DFT results

Task: estimate the PBE0+D3(BJ) result for Hf1 O6 Sc2 Sn1 (R3̄) (P = 3 GPa).
Answer: calculated smallest valence-to-conduction band gap at the same k-point 4.317 eV

Q: What does HSE give for elemental silicon-I?
A: The calculated smallest valence-to-conduction band gap at the same k-point is 3.308 eV.
When it is measured, the smallest direct gap is 3.5 eV (298 K, at zone centre).

Task: estimate the GGA-PBEsol result for Cu2 Ga1 O4 Sc1 (P3̄m1).
Answer: calculated smallest valence-to-conduction band gap at the same k-point 1.594 eV

Task: estimate the HSE06@PBE result for Ag2 Na1 P1 S4 (I4̄2m) (-2.4% axial strain in the [001] direction).
Answer: calculated smallest valence-to-conduction band gap at the same k-point 3.226 eV

Task: estimate the HSE result for Al2 B3 N5 (Cm) ((001) biaxial strain, ε = -3%).
Answer: calculated smallest valence-to-conduction band gap at the same k-point 4.391 eV

Q: What does HSEsol give for zinc-blende aluminum monophosphide (F4̄3m) (-1.5% axial strain in the [110] direction)?
A: The calculated smallest valence-to-conduction band gap at the same k-point is 4.071 eV.
Experiment gives unstrained AlP (F-43m) a smallest direct gap of 3.62 eV (experimental value from Madelung's handbook).

Task: estimate the TPSS result for YScAlN3 (P3m1).
Answer: calculated smallest valence-to-conduction band gap at the same k-point 1.544 eV

Q: What does GW (G0W0 from PBE) give for BaCl2 (P-62m)?
A: The calculated smallest valence-to-conduction band gap at the same k-point is 6.762 eV.

Task: estimate the r²SCAN+D3(BJ) result for In8 S3 Se4 Te1 (P3m1) (uniaxially strained by +2% along [11̄00], zero transverse strain).
Answer: calculated smallest valence-to-conduction band gap at the same k-point 0.515 eV

Q: What does r²SCAN give for Mg5ZnSe6 (Cmmm)?
A: The calculated smallest valence-to-conduction band gap at the same k-point is 1.341 eV.

Q: What does LDA give for a sheet of W2Se3Te?
A: The calculated smallest valence-to-conduction band gap at the same k-point is 1.442 eV.

Q: What does RPBE give for sodium metatantalate (R3̄)?
A: The calculated smallest valence-to-conduction band gap at the same k-point is 4.671 eV.
Measurements on NaTaO3 (Pnma) find an optical gap of 4.0 eV (at room temperature, from the onset of optical absorption).

Task: estimate the LDA result for wurtzite ZnTe (P63mc) (+3% biaxial strain in the (0001) plane, other dimensions held).
Answer: calculated smallest valence-to-conduction band gap at the same k-point 0.855 eV
Measurements on ZnTe (P63mc) find a band gap of 2.3 eV (nanostructure, micro-photoluminescence of single nanowires at room temperature).

Task: estimate the GGA-PBE result for Nb1 O8 Sc2 Ta1 (Immm).
Answer: calculated smallest valence-to-conduction band gap at the same k-point 2.203 eV

Task: estimate the HSE06@PBE result for SnSi5C6 (Cm) (+0.75% uniaxial strain along [001]).
Answer: calculated smallest valence-to-conduction band gap at the same k-point 3.289 eV

Task: estimate the optB88-vdW result for a sheet of Pt3GeSe4.
Answer: calculated smallest valence-to-conduction band gap at the same k-point 0.205 eV